Computed values

tetragonal Cs2CuAuCl6 in I4/mmm; HSE06; volume 30.9 Å³ per atom
Eu2SiS4 in P21/m; r²SCAN; volume 24.2 Å³ per atom; vs experimental value: volume = 23.93 Å³/atom (100 K, diffraction)
monoclinic LiVO3 in C2/c; r²SCAN; volume 11.6 Å³ per atom
tetragonal MnGaAl in I4/mmm; r²SCAN; volume 15.0 Å³ per atom
monoclinic KGdPdO3 in C2/m; r2SCAN+rVV10; volume 14.8 Å³ per atom; vs experimental value: volume = 15.04 Å³/atom (294 K, diffraction)
tetragonal Na2BiSb in P4/mmm; r2SCAN+rVV10; volume 26.6 Å³ per atom
CsLaCdTe3 in Cmcm; PBE; volume 41.9 Å³ per atom; vs experimental value: volume = 39.28 Å³/atom (293 K, diffraction)
Co2P in Amm2; r2SCAN+rVV10; volume 10.6 Å³ per atom; vs experimental value: Co2P (Pnma): volume = 10.92 Å³/atom (diffraction)
rhombohedral HoScS3 in R32; PBEsol; volume 22.4 Å³ per atom
orthorhombic V3Ir11 in Cmmm; PBE; volume 14.2 Å³ per atom
rhombohedral Gd3Co7B2 in R-3m; r²SCAN; volume 13.2 Å³ per atom
orthorhombic RbPtAuSe2 in Cmcm; r2SCAN+rVV10; volume 26.5 Å³ per atom
LiIn2SbO6 in Pc; r²SCAN; volume 12.1 Å³ per atom
orthorhombic ScOF in Pca21; HSE06+D3; volume 12.2 Å³ per atom; vs experimental value: ScOF (P21/c): volume = 11.46 Å³/atom (diffraction)
tetragonal CrRh in P4/mmm; r²SCAN; volume 13.6 Å³ per atom
FeCrVO7 in C2/m; r2SCAN+U; volume 14.4 Å³ per atom